Simulation summary

Calculations on NiAgCu4Al2 (R3m) with r2SCAN meta-GGA yield a cell volume per atom of 12.6 Å³ per atom.
With SOGGA, we obtain for trigonal Pb$_2$SSc$_6$ (P$\bar{3}$m1) a cell volume per atom of 21.6 Å³ per atom.
With DFT (PBEsol), we obtain for TaPbS2 (Cmcm) a cell volume per atom of 21.2 Å³ per atom.
With DFT (PBEsol), we obtain for hexagonal La$_2$Pd$_3$Zn$_6$ (P$\bar{6}$2m) a cell volume per atom of 18.5 Å³ per atom.
With rev-vdW-DF2, we obtain for triclinic As$_4$Au$_4$S$_3$Se (P1) a cell volume per atom of 22.5 Å³ per atom.
With SG4, we obtain for orthorhombic Au$_2$Pd$_2$Zn (Fmmm) a cell volume per atom of 15.1 Å³ per atom.
With HSE06+D3, we obtain for rhombohedral hafnium(IV) selenide (R$\bar{3}$m) a cell volume per atom of 26.2 Å³ per atom.
With r2SCAN+SOC, we obtain for Y5Ag (P4/mmm) a cell volume per atom of 30.3 Å³ per atom.
With r2SCAN meta-GGA, we obtain for rock-salt strontium polonide a cell volume per atom of 40.3 Å³ per atom. As measured, SrPo (Fm-3m) has a volume of 39.23 Å³/atom (diffraction).
With r2SCAN meta-GGA, we obtain for tetragonal Ba$_2$CdMg (P4/mmm) a cell volume per atom of 39.8 Å³ per atom.
With r2SCAN meta-GGA, we obtain for tetragonal Ag$_3$Cu$_2$ (P4/mmm) a cell volume per atom of 15.0 Å³ per atom.
Calculations on Sr3SnTe4 (Pmm2) with HSE06 hybrid DFT yield a cell volume per atom of 36.6 Å³ per atom.